Computed values

| crystal | symmetry | system | functional | remark | result | measured |
|---|---|---|---|---|---|---|
| YAlO2S | No. 99 | - | r2SCAN+rVV10 | - | calculated band gap 4.0 eV | - |
| ZrTiSi | I4/mmm | - | HISS | without LO-TO splitting | top optical phonon 352 cm⁻¹ | - |
| ordered Zn0.25Cd0.75S | No. 215 | - | HSE06 | doubtful: it includes the strain energy of another functional's geometry | energy of mixing from ZnS and CdS in the F-43m structure 9.995 meV/atom | - |
| NiCuTe | No. 129 | - | HSE06 | - | density of states within about 0.2 eV of the Fermi level 0.329 states/eV per atom; shear modulus (Hill average) 36.71 GPa; Young's modulus (Hill average) 98.23 GPa; elastic constant C11 156.2 GPa; elastic constant C12 55.51 GPa; elastic constant C13 79.46 GPa | - |
| VPdGe | No. 189 | - | r2SCAN | not the ground state | energy of formation -0.4 eV per atom | - |
| LaYAuZn | No. 99 | - | PBEsol | - | lowest optical phonon at the zone centre (negative if imaginary) 66.63 cm⁻¹ | - |
| ZnHg4SSe4 | No. 44 | - | Stillinger-Weber (force field) | without LO-TO splitting | top optical phonon 405 cm⁻¹ | - |
| NbMo2W | No. 40 | - | r2SCAN+SOC | - | volume 16 Å³ per atom | - |
| Ca2CuAuO4 | No. 123 | - | HISS | - | volume 14 Å³ per atom | - |
| wurtzite beryllium telluride | No. 186 | pressure: 4 GPa | PET-OMat-S (machine-learned potential) | without LO-TO splitting | top optical phonon 544 cm⁻¹ | BeTe (F-43m): highest zone-centre phonon 461 cm⁻¹ (film, Raman scattering) |
| Ba2MnZn2P2O2 | No. 139 | lattice fixed to that of Ba2MnZn2As2O2 | HSE06 | - | net moment 0.6 μB per atom | - |
| Ir4In4AlB | No. 12 | - | PET-OMAD-S (machine-learned potential) | - | volume 17 Å³ per atom | - |
| ScPt2Zn | No. 139 | -1.5% uniaxial strain parallel to [100] | LDA | - | volume 15 Å³ per atom | - |
| W4SeS3Te4 | Cm | - | SOGGA | doubtful: it includes the strain energy of another functional's geometry | energy of formation -0.4 eV per atom | - |
| Ba3In2As4 | No. 12 | - | SOGGA11-X | - | calculated smallest direct gap 2.051 eV | - |
| 3R-silver gallate | - | -3% uniaxial strain parallel to [0001] | PBEsol | - | volume 12 Å³ per atom | unstrained AgGaO2 (Pna21): volume 13.59 Å³/atom (293 K, diffraction) |